{"compound": "ScMo2Co3Ge3", "space_group": "Imm2, No. 44", "method": "HSE06 hybrid DFT", "calculated band gap [eV]": 1.20}
{"compound": "Hg3P2", "space_group": "R-3m, No. 166", "method": "HSE06 hybrid DFT", "calculated band gap [eV]": 1.80}
{"compound": "IrSiP", "space_group": "Pmn21, No. 31", "method": "HSE06 hybrid DFT", "calculated band gap [eV]": 0.48}
{"compound": "Sb2B3N3Te3", "space_group": "P321, No. 150", "method": "HSE06 hybrid DFT", "calculated band gap [eV]": 0.91}
{"compound": "LiBe4N3", "space_group": "P21, No. 4", "method": "HSE06 hybrid DFT", "calculated band gap [eV]": 5.11}
{"compound": "BaMgMnN2", "space_group": "P4/nmm, No. 129", "method": "r2SCAN meta-GGA", "calculated band gap [eV]": 0.00}
{"compound": "MnFeAl2Rh4O12", "space_group": "P-6m2, No. 187", "method": "r2SCAN+U", "calculated band gap [eV]": 0.27}
{"compound": "ScAu", "space_group": "Pm-3m", "measured": "band gap 0 eV (CsCl type, a metal, no gap)", "method": "r2SCAN meta-GGA", "calculated band gap [eV]": 0.00}
{"compound": "Zn11Sn3Ge4Sb2Te10", "space_group": "I-4m2, No. 119", "method": "HSE06 hybrid DFT", "calculated band gap [eV]": 0.27}
{"compound": "Ga2TiO5", "space_group": "Cmcm, No. 63", "method": "r2SCANh", "calculated band gap [eV]": 4.36}
{"compound": "K4HgP2", "space_group": "R-3m, No. 166", "method": "HSE06 hybrid DFT", "calculated band gap [eV]": 1.69}
{"compound": "CoAgSnGe2", "space_group": "P2/c, No. 13", "method": "r2SCAN meta-GGA", "calculated band gap [eV]": 0.00}
{"compound": "La2TiO5", "space_group": "Pnma", "method": "r2SCAN+U", "calculated band gap [eV]": 4.00}
{"compound": "Ti4ON4", "space_group": "I4/m", "method": "r2SCAN meta-GGA", "calculated band gap [eV]": 0.00}
{"compound": "corundum-type Ti2O3", "measured": "band gap 0.2 eV (corundum, 298 K)", "method": "HSE06 hybrid DFT", "calculated band gap [eV]": 0.41}
{"compound": "Mn2Ir", "space_group": "I4/mmm, No. 139", "method": "r2SCAN meta-GGA", "calculated band gap [eV]": 0.00}
{"compound": "CaCdO2", "space_group": "R-3m, No. 166", "measured": "Cd0.5Ca0.5O (alloy, Fm-3m): optical gap 2.83 eV", "method": "r2SCAN+rVV10", "calculated band gap [eV]": 2.48}
{"compound": "Ag2Mn4GeTe3", "space_group": "P-4m2, No. 115", "method": "HSE06 hybrid DFT", "calculated band gap [eV]": 0.00}
{"compound": "NbVCo", "space_group": "P4122, No. 91", "method": "DFT (PBEsol)", "calculated band gap [eV]": 0.00}
{"compound": "La5Ti4OsO18", "space_group": "R3, No. 146", "method": "r2SCAN+U", "calculated band gap [eV]": 0.94}
{"compound": "CuMgCoO3", "space_group": "Cm", "method": "r2SCAN+U", "calculated band gap [eV]": 0.77}
{"compound": "Na3SbTeSe3", "space_group": "R3m, No. 160", "method": "G0W0 with spin-orbit coupling", "calculated band gap [eV]": 1.94}
{"compound": "Y11Sb5O28", "space_group": "Pm, No. 6", "method": "HSE06 hybrid DFT", "calculated band gap [eV]": 3.62}
{"compound": "BC2N", "space_group": "R3m, No. 160", "measured": "BC2N (phase not stated): band gap 2.1 eV (indirect, high-resolution EELS)", "method": "HSE06 hybrid DFT", "calculated band gap [eV]": 5.01}